Computed values

Q: What does r2SCAN give for potassium lithium vanadium oxide (KLi2VO4) (I-42m)?
A: The average volume per atom is 12 Å³/atom.

Q: What does r2SCAN+D4 give for lanthanum sulfoiodide (P63mc)?
A: The average volume per atom is 37 Å³/atom.

Q: What does r2SCAN give for hafnium niobium silicide (HfNb2Si) (I-4)?
A: The average volume per atom is 18 Å³/atom.

Task: estimate the r2SCAN+U result for sodium lithium chromium fluoride (Na6Li4Cr5F24) (I41/a).
Answer: average volume per atom 11 Å³/atom

Task: estimate the PBE+U result for LiVCl3 (P6322).
Answer: average volume per atom 21 Å³/atom

Q: What does r2SCAN give for CsMoO2F3 (Imma)?
A: The average volume per atom is 18 Å³/atom.
In the lab, it shows a volume of 17.89 Å³/atom (diffraction).

Task: estimate the r2SCAN result for the Ca-Pt-Au compound Ca4Pt5Au3 (P2/m).
Answer: average volume per atom 19 Å³/atom

Task: estimate the r2SCAN+U result for beryllium manganese aluminum oxide (BeMnAlO4) (P212121).
Answer: average volume per atom 9 Å³/atom